Ta₃VCo₂ (Fmm2)
functional: DFT-PBEsol
average DOS within approximately ±0.2 eV of the Fermi level: 0.909 states/eV per atom

Y₂RePt₃Si₄ (P-4m2), +4.5% (001) biaxial strain
functional: hybrid DFT (HSE06)
average DOS within approximately ±0.2 eV of the Fermi level: 0.310 states/eV per atom
strain energy: 54.40 meV/atom
average in-plane normal stress (+ tensile, − compressive): 11.07 GPa

BaIrF₆ (R-3m)
functional: DFT-PBEsol
average DOS within approximately ±0.2 eV of the Fermi level: 0.933 states/eV per atom
degree of spin polarisation around E_F: -97.89 %
maximum spin magnetic moment on a single atom: 0.687 Bohr magnetons

HfRh₄Zn₂Si (P4/mmm)
functional: DFT (r2SCAN)
average DOS within approximately ±0.2 eV of the Fermi level: 0.203 states/eV per atom
VRH shear modulus G: 86.31 GPa
aggregate Young's modulus Y (VRH): 228.4 GPa
C11: 325.4 GPa
C12: 139.8 GPa
C13: 183.2 GPa

NbMoWSSe5 (Cm), +3.6% biaxial strain in the (001) plane
functional: GFN1-xTB (tight binding)
remark: doubtful: the average over energy may be far from the value at the Fermi level itself, and can even change the other way
average DOS within approximately ±0.2 eV of the Fermi level: 0.670 states/eV per atom

Bi₃S₄ (R-3m), +0.8% (0001) biaxial strain
functional: HISS
average DOS within approximately ±0.2 eV of the Fermi level: 0.293 states/eV per atom

Ba₂Mg₄GaSn₃ (P-4m2), uniaxial ε_[001] = +1.5%, ε_⊥ = 0
functional: optB88-vdW
average DOS within approximately ±0.2 eV of the Fermi level: 0.371 states/eV per atom

TaNi (Pnma)
functional: DFT (r2SCAN)
average DOS within approximately ±0.2 eV of the Fermi level: 0.707 states/eV per atom

MoCr₄In (F-43m)
functional: DFT-PBEsol
average DOS within approximately ±0.2 eV of the Fermi level: 0.713 states/eV per atom
VRH shear modulus G: 99.57 GPa
aggregate Young's modulus Y (VRH): 261.5 GPa
C11: 354.5 GPa
C12: 172.6 GPa
C44: 105.8 GPa

Mn₂Fe₂Co₃ (R3m)
functional: DFT (r2SCAN)
average DOS within approximately ±0.2 eV of the Fermi level: 0.758 states/eV per atom
degree of spin polarisation around E_F: -61.95 %
maximum spin magnetic moment on a single atom: 3.722 Bohr magnetons

HfPd (P4/nmm), -1.5% (110) biaxial strain
functional: DFT-PBEsol
average DOS within approximately ±0.2 eV of the Fermi level: 0.798 states/eV per atom
⟨v_F⟩: 2.962 10⁵ m/s
strain energy: 8.632 meV/atom
average in-plane normal stress (+ tensile, − compressive): -4.867 GPa

YNi₂ (Fd-3m)
functional: LDA (VWN)
average DOS within approximately ±0.2 eV of the Fermi level: 0.509 states/eV per atom

Na₃MoO₄ (I-42m), cell parameters taken from Na₃CrO₄
functional: DFT-PBEsol
average DOS within approximately ±0.2 eV of the Fermi level: 0.306 states/eV per atom
degree of spin polarisation around E_F: 73.94 %
maximum spin magnetic moment on a single atom: 0.618 Bohr magnetons

CaTiN₂ (I4₁/amd)
functional: MS0
average DOS within approximately ±0.2 eV of the Fermi level: 0.018 states/eV per atom

LaYBiO₂ (P4/mmm)
functional: DFT-PBEsol
average DOS within approximately ±0.2 eV of the Fermi level: 0.136 states/eV per atom

Y₂Ir₄InGe₃ (P-4m2)
functional: r2SCAN+SOC
average DOS within approximately ±0.2 eV of the Fermi level: 0.499 states/eV per atom

Ta3NbW2Co2 (Pmm2)
functional: DFT (r2SCAN)
remark: doubtful: a missing or small moment may come from starting with too little spin, or none
average DOS within approximately ±0.2 eV of the Fermi level: 0.848 states/eV per atom

HfZr₃N₄ (C2/m), -1.5% uniaxial deformation along [100]
functional: DFT (r2SCAN)
average DOS within approximately ±0.2 eV of the Fermi level: 0.306 states/eV per atom
strain energy: 3.011 meV/atom
σ (uniaxial, tension positive): -5.114 GPa

Co₂VSi₂ (I4/mmm)
functional: hybrid DFT (HSE06)
remark: doubtful: a missing or small moment may come from starting with too little spin, or none
average DOS within approximately ±0.2 eV of the Fermi level: 0.351 states/eV per atom
VRH shear modulus G: 91.17 GPa
aggregate Young's modulus Y (VRH): 239.4 GPa
C11: 315.7 GPa
C12: 155.7 GPa
C13: 144.5 GPa

FeCo3Pd (P21/m)
functional: hybrid DFT (HSE06)
average DOS within approximately ±0.2 eV of the Fermi level: 0.267 states/eV per atom
degree of spin polarisation around E_F: -28.19 %
maximum spin magnetic moment on a single atom: 3.420 Bohr magnetons

Fe₈Ag (I4/mmm)
functional: DFT (r2SCAN)
average DOS within approximately ±0.2 eV of the Fermi level: 0.637 states/eV per atom
degree of spin polarisation around E_F: -61.48 %
maximum spin magnetic moment on a single atom: 2.745 Bohr magnetons

Zr3Ta3Si4 (Amm2)
functional: optB88-vdW
average DOS within approximately ±0.2 eV of the Fermi level: 0.333 states/eV per atom

Fe₅Al₃ (Im-3m), +1% (001) biaxial strain
functional: PBEsol+SOC
average DOS within approximately ±0.2 eV of the Fermi level: 0.992 states/eV per atom
maximum spin magnetic moment on a single atom: 2.145 Bohr magnetons
largest orbital moment magnitude on any atom: 0.046 Bohr magnetons

Ba₂Zn₇Ga (P-4m2)
functional: vdW-DF-C09
average DOS within approximately ±0.2 eV of the Fermi level: 0.634 states/eV per atom

L10 CoPt
functional: DFT (LDA)
average DOS within approximately ±0.2 eV of the Fermi level: 1.199 states/eV per atom
⟨v_F⟩: 3.783 10⁵ m/s
degree of spin polarisation around E_F: -46.16 %
maximum spin magnetic moment on a single atom: 1.669 Bohr magnetons
expt.: ordered moment 1.7 μB (for Co, on a powder)

Ge₃SiC₆ (R3m)
functional: hybrid DFT (HSE06)
average DOS within approximately ±0.2 eV of the Fermi level: 0.112 states/eV per atom

TiRhPdGa (F-43m), cell parameters taken from MnRhPdGa
functional: WC
average DOS within approximately ±0.2 eV of the Fermi level: 0.855 states/eV per atom
⟨v_F⟩: 2.719 10⁵ m/s

ε-Ti₂N, uniaxial ε_[001] = -4.5%, ε_⊥ = 0
functional: r2SCAN+D3(BJ)
average DOS within approximately ±0.2 eV of the Fermi level: 0.425 states/eV per atom
strain energy: 40.25 meV/atom
σ (uniaxial, tension positive): -24.80 GPa

TaCo₅Zn₄ (P4/mmm), cell parameters taken from TaPd₅Zn₄
functional: DFT (LDA)
average DOS within approximately ±0.2 eV of the Fermi level: 1.513 states/eV per atom
degree of spin polarisation around E_F: -61.63 %
maximum spin magnetic moment on a single atom: 1.231 Bohr magnetons

HfWS3Se (R3m), on the lattice of TiWS3Se
functional: DFT (LDA)
average DOS within approximately ±0.2 eV of the Fermi level: 0.216 states/eV per atom

VPtS₂Se₂ (Pm)
functional: vdW-DF-cx
average DOS within approximately ±0.2 eV of the Fermi level: 0.367 states/eV per atom
degree of spin polarisation around E_F: 69.94 %
maximum spin magnetic moment on a single atom: 1.057 Bohr magnetons

SmOCl (R-3m)
functional: DFT-PBEsol
average DOS within approximately ±0.2 eV of the Fermi level: 2.317 states/eV per atom
degree of spin polarisation around E_F: 100 %
maximum spin magnetic moment on a single atom: 5.017 Bohr magnetons